First-principles data

[Tersoff (force field)] ordered Ge0.3Si0.7 [Cm, monoclinic]: lowest zone-center optical phonon frequency (negative if imaginary) = 139.2 cm-1
[PBE] K2BiSbO6 [R3, rhombohedral]: lattice parameter a = 5.638 Å, unit cell dimension c = 18.56 Å, crystal density = 4.924 g cm⁻³, average distance from each atom to its closest neighbor = 2.171 Å, shortest center-to-vertex distance in the Bi coordination polyhedron = 2.147 Å, distance from bismuth to the furthest atom in its first coordination sphere = 2.169 Å
[PBE] HfWS5 [I4mm, tetragonal]: lattice parameter a = 6.513 Å, unit cell dimension c = 11.56 Å, crystal density = 3.538 g cm⁻³, average distance from each atom to its closest neighbor = 2.295 Å, shortest center-to-vertex distance in the S coordination polyhedron = 2.220 Å, distance from sulfur to the furthest atom in its first coordination sphere = 2.444 Å
[PBE] B11 TiCu, under 6 GPa pressure: volume per atom = 13.9 Å^3/atom; vs experiment: TiCu (P4/nmm) at ambient pressure: volume = 14.22 Å³/atom (diffraction)
[rev-vdW-DF2] ordered Sn0.75Si0.75Ge0.5C [P3m1, trigonal], -1% uniaxial strain parallel to [1-100]: volume per atom = 16.7 Å^3/atom
[PBE] beta-lutetium pyrosilicate, (001)-plane biaxial strain: +3%, cell clamped out of plane: average distance from each atom to its closest neighbor = 1.766 Å, shortest center-to-vertex distance in the Si coordination polyhedron = 1.656 Å, distance from silicon to the furthest atom in its first coordination sphere = 1.665 Å
[LDA] Ag6InSi [P4/mmm, tetragonal]: volume per atom = 16.6 Å^3/atom
[LDA] sodium bismuthate [R3c, rhombohedral], initial structure: R3c: directional harmonic mean hole mass ⟨1/mh*⟩⁻¹ = 5.121 m0, total-energy difference E − E_R-3c = -15.50 meV per atom